First-principles data

formula  space group  case  method  remark  atomic volume [A^3/atom]  lab value
AuRhS2  R-3m  -  r2SCAN meta-GGA  -  19.0  -
YCu<sub>2</sub>GeSi  I4mm, #107  -  AM05  -  15.7  -
SbAs<sub>3</sub>N<sub>4</sub>O<sub>4</sub>  P1, #1  -  HSE06 hybrid DFT  -  16.4  -
CaAg<sub>2</sub>Te<sub>2</sub>  P-3m1, #164  -  SCAN+rVV10  -  26.8  -
BaSrAg<sub>4</sub>  Immm, #71  -  r2SCAN meta-GGA  -  28.2  -
HfMoInN  P-3m1, #164  -  mBEEF  -  15.5  -
BaSrCuAg  F-43m  -  MS-PBEl  -  31.1  -
SrTaP<sub>2</sub>O<sub>8</sub>  C2/m, #12  (001) biaxial strain, ε = +1%  r2SCAN meta-GGA  -  13.7  -
ReTiMoS<sub>6</sub>  P3m1, #156  -  HSE06+D3(BJ)  doubtful: the cell isn't fully relaxed  16.9  -
Li2LaPd2  Fmmm  -  r²SCAN+SOC  -  19.6  -
GaSbSe<sub>4</sub>  P-42c, #112  -  r²SCAN+D3(BJ)  -  31.3  -
Li<sub>2</sub>AlGaI<sub>8</sub>  C2, #5  -1.5% [001] uniaxial strain  r2SCAN meta-GGA  -  41.0  -
Bi<sub>2</sub>STeF<sub>2</sub>  P3m1, #156  -  PET-MAD-S 1.6+D3(BJ) (machine-learned potential)  -  24.2  -
CaZnSn  P6<sub>3</sub>/mmc, #194  -  PET-OMAD-S (machine-learned potential)  -  23.8  CaZnSn (P63mc): volume 23.86 Å³/atom (diffraction)
CsGeSbI6  P312  at 2 GPa  HSE06 hybrid DFT  -  43.0  -
LiTaO<sub>3</sub>  Cmmm, #65  -  DFT (PBEsol)  -  12.8  LiTaO3 (R3c): volume 10.56 Å³/atom (diffraction)
Cs<sub>3</sub>In<sub>2</sub>I<sub>5</sub>  C2/m, #12  -  PET-MAD-S 1.6 (machine-learned potential)  -  50.9  -
Mg<sub>5</sub>SSe<sub>4</sub>  Immm, #71  +1.2% [010] uniaxial strain  r2SCAN meta-GGA  -  19.9  -
In<sub>2</sub>Ga<sub>3</sub>AlP<sub>6</sub>  P-4m2, #115  -  r2SCAN meta-GGA  -  22.0  -
TaNbFe  Imma, #74  -  HSE06 hybrid DFT  -  15.4  -
SiSO  I2<sub>1</sub>2<sub>1</sub>2<sub>1</sub>, #24  -  DFT (PBEsol)  -  18.3  -
Cd<sub>2</sub>SnSiP<sub>4</sub>  I-42m, #121  -  DFT (PBEsol)  -  22.9  -
V2MoCr  Immm  -  HSE06 hybrid DFT  -  13.0  -
Bi<sub>2</sub>Te<sub>3</sub>  P2<sub>1</sub>/m, #11  -  r2SCAN meta-GGA  -  37.8  Bi2Te3 (R-3m): volume 33.95 Å³/atom (diffraction)
MgLu<sub>2</sub>TiO<sub>6</sub>  R-3, #148  -  HSE06 hybrid DFT  -  11.5  -
Hf<sub>2</sub>Si  I4/mcm, #140  -1% [110] uniaxial strain  AM05  -  18.0  -
Sc<sub>2</sub>PN  P4/mmm, #123  -  r2SCAN meta-GGA  -  15.2  -
B<sub>7</sub>P<sub>2</sub>Bi<sub>3</sub>Sb<sub>2</sub>  R3m, #160  pressure: 5 GPa  DFT (PBEsol)  -  16.2  -
BiC2InY6  Fm-3m  -  BEEF-vdW  -  23.8  -
GaAl<sub>2</sub>As<sub>3</sub>  C222, #21  -  DFT-LDA  -  22.3  -
ScHf<sub>4</sub>Ti  Amm2, #38  -  r²SCAN+SOC  -  21.6  -
CdHg2ZnTe4  R3m  -  HSE06 hybrid DFT  -  33.7  -